Simulation summary

KNa2VSe4 (potassium sodium vanadium selenide) (I-42m, tetragonal) | r2SCAN+D3(BJ) | cell volume per atom: 28.4 Å3/atom
intermetallic TiNbZn2 (P4/mmm, tetragonal), under uniaxial strain of +2% in the [100] direction | PET-MAD-S 1.6 (machine-learned potential) | cell volume per atom: 15.5 Å3/atom
Ti2RhCuAl2 (P-6m2) | TM | formation energy from the elements: -0.50 eV/atom
intermetallic ScAgGa (P-6m2, hexagonal) | HSE06 | N(E) within ~0.2 eV of E_F: 0.502 states/eV per atom | average Fermi velocity: 5.457 10⁵ m/s | modulus of rigidity (Hill average): 52.63 GPa | E_VRH: 132.0 GPa | elastic stiffness constant C11: 189.7 GPa | elastic stiffness constant C12: 66.85 GPa
TiMoS4 (titanium molybdenum sulfide) (R3m, rhombohedral), under uniaxial strain of -0.8% in the [1-100] direction | HSE06+D3(BJ) | cell volume per atom: 17.1 Å3/atom
intermetallic ZrTiNi (P4/nmm, tetragonal), lattice fixed to that of ZrTiPd | r²SCAN | N(E) within ~0.2 eV of E_F: 1.093 states/eV per atom
intermetallic VMn3 (Pm-3m, cubic) | r²SCAN | N(E) within ~0.2 eV of E_F: 1.383 states/eV per atom | average Fermi velocity: 3.646 10⁵ m/s
Zn2Sb (zinc antimonide) (P6_3/mmc, hexagonal) | r²SCAN | cell volume per atom: 20.3 Å3/atom
TiMoC (titanium molybdenum carbide) (Pmn2_1, orthorhombic) | PBEsol | formation energy from the elements: -0.55 eV/atom
MgSnSe3 (magnesium tin selenide) (R-3, rhombohedral) | PBEsol | modulus of rigidity (Hill average): 21.18 GPa | E_VRH: 56.71 GPa | elastic stiffness constant C11: 96.73 GPa | elastic stiffness constant C12: 50.49 GPa | elastic stiffness constant C13: 38.86 GPa
MgCd3STe3 (R3m, rhombohedral) | HSE06 | calculated E_g^dir: 1.351 eV | harmonic mean of the directional hole effective masses: 0.283 m0
intermetallic RhAu (I4_1/amd, tetragonal) | HSE06 | lowest optical phonon frequency at Γ (imaginary shown as negative): 123.0 cm^-1
BaPdO3 (barium palladium oxide) (C2/m, monoclinic) | LDA | relative energy E_rel (reference: P63mc structure): 0.19 meV atom⁻¹
GeS2 (I-42d, tetragonal) | PBEsol | cell volume per atom: 23.4 Å3/atom [experiment: volume 22.88 Å³/atom (diffraction)]
CaBi (P63/mmc) | BEEF-vdW | N(E) within ~0.4 eV of E_F: 0.388 states/eV per atom
Co2NiAl (P4/mmm) | revTPSS | cell volume per atom: 11.0 Å3/atom